Computed values

When rhombohedral rhodium lead arsenide Rh4PbAs in R-3m, no. 166 is calculated with PET-OMat-S (machine-learned potential), the elastic constant C44 is 52.98 GPa, the Poisson's ratio (Hill average) is 0.416, the longitudinal speed of sound in a polycrystal is 4.161 km/s, the transverse speed of sound in a polycrystal is 1.580 km/s and the elastic Debye temperature is 204.2 K. We ran LDA on rhombohedral BiSbSTe2 in R3m, no. 160 and found that its elastic constant C44 is 26.50 GPa and its Poisson's ratio (Hill average) is 0.247. When hexagonal Ca3Ag3PAs2 in P-6, no. 174 is calculated with PET-OMat-S (machine-learned potential), the elastic constant C44 is 39.51 GPa, the Poisson's ratio (Hill average) is 0.245, the longitudinal speed of sound in a polycrystal is 4.529 km/s, the transverse speed of sound in a polycrystal is 2.632 km/s and the elastic Debye temperature is 313.6 K. We ran PET-OMat-S+D3(BJ) (machine-learned potential) on trigonal zirconium tin sulfide ZrSn4S10 in P-3m1, no. 164 and found that its elastic constant C44 is 10.67 GPa and its Poisson's ratio (Hill average) is 0.244. When tetragonal Nb2Cr2CN in P4mm, no. 99 is calculated with PET-OMat-S (machine-learned potential), the elastic constant C44 is 109.5 GPa, the Poisson's ratio (Hill average) is 0.272, the longitudinal speed of sound in a polycrystal is 7.578 km/s, the transverse speed of sound in a polycrystal is 4.243 km/s and the elastic Debye temperature is 621.5 K. When trigonal In5BN6 in P31m, no. 157 is calculated with GFN1-xTB (tight binding), the elastic constant C44 is 34.06 GPa, the Poisson's ratio (Hill average) is 0.317, the longitudinal speed of sound in a polycrystal is 4.994 km/s, the transverse speed of sound in a polycrystal is 2.585 km/s and the elastic Debye temperature is 349.3 K. We ran MACE-MPA-0+D3(BJ) (machine-learned potential) on In4Te2SeS in P3m1 and found that its elastic constant C44 is 6.66 GPa and its Poisson's ratio (Hill average) is 0.296. When rhombohedral yttrium aluminum oxide YAl3O6 in R3, no. 146 is calculated with PET-OMat-S (machine-learned potential), the elastic constant C44 is 88.66 GPa. We ran PET-MAD-S 1.6 (machine-learned potential) on rhombohedral Mg5S4Se in R3m, no. 160 and found that its elastic constant C44 is 17.07 GPa. We ran MACE-MPA-0 (machine-learned potential) on MgZn5Se6 in R3 and found that its elastic constant C44 is 19.41 GPa. We ran PET-OMat-S (machine-learned potential) on rhombohedral lithium scandium telluride LiScTe2 in R-3m, no. 166 and found that its elastic constant C44 is 18.37 GPa, its Poisson's ratio (Hill average) is 0.240, its longitudinal speed of sound in a polycrystal is 3.632 km/s, its transverse speed of sound in a polycrystal is 2.123 km/s and its elastic Debye temperature is 236.1 K. When trigonal Mg3SeTe2 in P3m1, no. 156 is calculated with PET-OMat-S+D3(BJ) (machine-learned potential), the elastic constant C44 is 9.60 GPa, the Poisson's ratio (Hill average) is 0.368, the longitudinal speed of sound in a polycrystal is 3.886 km/s, the transverse speed of sound in a polycrystal is 1.776 km/s and the elastic Debye temperature is 190.7 K. When rock-salt VC in Fm-3m (on the lattice of VN) is calculated with PBE, the elastic constant C44 is 199.7 GPa, the Poisson's ratio (Hill average) is 0.224, the longitudinal speed of sound in a polycrystal is 10.44 km/s, the transverse speed of sound in a polycrystal is 6.221 km/s and the elastic Debye temperature is 995.1 K. In experiments on unstrained VC (Fm-3m), the Poisson's ratio is 0.22 (298 K). When In3Sb2As in P3m1 is calculated with PBE, the elastic constant C44 is 18.15 GPa, the Poisson's ratio (Hill average) is 0.285, the longitudinal speed of sound in a polycrystal is 3.508 km/s, the transverse speed of sound in a polycrystal is 1.922 km/s and the elastic Debye temperature is 196.6 K. When argutite (GeO2) (under 8 GPa) is calculated with PBE+D3(BJ), the elastic constant C44 is 150.1 GPa. Measurements on GeO2 (P42/mnm) at ambient pressure find a C44 of 161.5 GPa (single crystal, ultrasonics). When tetragonal Mn2SeTe in P-4m2, no. 115 is calculated with MACE-MPA-0 (machine-learned potential) (remark: not the ground state), the elastic constant C44 is 18.29 GPa. When cubic cobalt selenide CoSe in Fm-3m, no. 225 (under 3 GPa) is calculated with PBEsol, the elastic constant C44 is 14.31 GPa and the Poisson's ratio (Hill average) is 0.398. We ran SevenNet-0 (machine-learned potential) on InGaSn2O6 in R3 and found that its elastic constant C44 is 45.44 GPa, its Poisson's ratio (Hill average) is 0.353, its longitudinal speed of sound in a polycrystal is 5.514 km/s, its transverse speed of sound in a polycrystal is 2.625 km/s and its elastic Debye temperature is 373.3 K. We ran PET-MAD-S 1.6+D3(BJ) (machine-learned potential) on InGa6As7 in R3m and found that its elastic constant C44 is 33.49 GPa. When trigonal Mn-Pt-Ni compound MnPt2Ni9 in P-3m1, no. 164 is calculated with SevenNet-l3i5 (machine-learned potential), the elastic constant C44 is 56.12 GPa, the Poisson's ratio (Hill average) is 0.339, the longitudinal speed of sound in a polycrystal is 5.038 km/s, the transverse speed of sound in a polycrystal is 2.487 km/s and the elastic Debye temperature is 365.6 K. When rhombohedral Mg5Zn3SSe7 in R3m, no. 160 is calculated with PET-OMat-S (machine-learned potential), the elastic constant C44 is 15.66 GPa. We ran MACE-MPA-0 (machine-learned potential) on rhombohedral scandium gallium aluminum nitride Sc2Ga2AlN5 in R-3m, no. 166 and found that its elastic constant C44 is 99.09 GPa, its Poisson's ratio (Hill average) is 0.276, its longitudinal speed of sound in a polycrystal is 8.284 km/s, its transverse speed of sound in a polycrystal is 4.609 km/s and its elastic Debye temperature is 705.4 K. We ran SevenNet-l3i5 (machine-learned potential) on rhombohedral indium aluminum antimonide In4AlSb5 in R3m, no. 160 and found that its elastic constant C44 is 11.24 GPa, its Poisson's ratio (Hill average) is 0.347, its Vickers hardness (empirical estimate) is 1.972 GPa, its longitudinal speed of sound in a polycrystal is 3.289 km/s, its transverse speed of sound in a polycrystal is 1.591 km/s and its elastic Debye temperature is 162.4 K. We ran PBEsol on cubic lithium silver germanide Li2AgGe in Fm-3m, no. 225 and found that its elastic constant C44 is 53.02 GPa and its Poisson's ratio (Hill average) is 0.346. When rhombohedral Al4PAs3 in R3m, no. 160 is calculated with PET-OMat-S+D3(BJ) (machine-learned potential), the elastic constant C44 is 35.78 GPa, the Poisson's ratio (Hill average) is 0.272, the Vickers hardness (empirical estimate) is 6.183 GPa, the longitudinal speed of sound in a polycrystal is 6.189 km/s, the transverse speed of sound in a polycrystal is 3.463 km/s and the elastic Debye temperature is 408.9 K. When hexagonal sodium tin antimonide NaSnSb in P63mc, no. 186 is calculated with PBE, the elastic constant C44 is 10.69 GPa, the Poisson's ratio (Hill average) is 0.274, the longitudinal speed of sound in a polycrystal is 2.888 km/s, the transverse speed of sound in a polycrystal is 1.611 km/s and the elastic Debye temperature is 167.3 K. We ran PET-MAD-S 1.6 (machine-learned potential) on hexagonal Ta4C3Si in P63/mmc, no. 194 and found that its elastic constant C44 is 175.3 GPa, its Poisson's ratio (Hill average) is 0.283, its longitudinal speed of sound in a polycrystal is 5.242 km/s, its transverse speed of sound in a polycrystal is 2.886 km/s and its elastic Debye temperature is 414.7 K. We ran LDA on cubic Ru-Al compound Ru3Al in Fm-3m, no. 225 (in the Cu3Al lattice) and found that its elastic constant C44 is 165.6 GPa and its Poisson's ratio (Hill average) is 0.435. We ran PET-OMat-S (machine-learned potential) on rhombohedral TiSiC2 in R3m, no. 160 and found that its elastic constant C44 is 30.11 GPa, its Poisson's ratio (Hill average) is 0.329, its longitudinal speed of sound in a polycrystal is 8.659 km/s, its transverse speed of sound in a polycrystal is 4.376 km/s and its elastic Debye temperature is 639.2 K. We ran PET-OMat-S (machine-learned potential) on tetragonal Ga7As6Sb in I-4m2, no. 119 and found that its elastic constant C44 is 45.51 GPa. We ran PET-MAD-S 1.6+D3(BJ) (machine-learned potential) on Al4TeSe2S in P3m1 and found that its elastic constant C44 is 9.56 GPa. When hexagonal cadmium indium tin oxide CdIn2SnO6 in P-6m2, no. 187 is calculated with MACE-MPA-0 (machine-learned potential), the elastic constant C44 is 34.33 GPa and the Poisson's ratio (Hill average) is 0.415.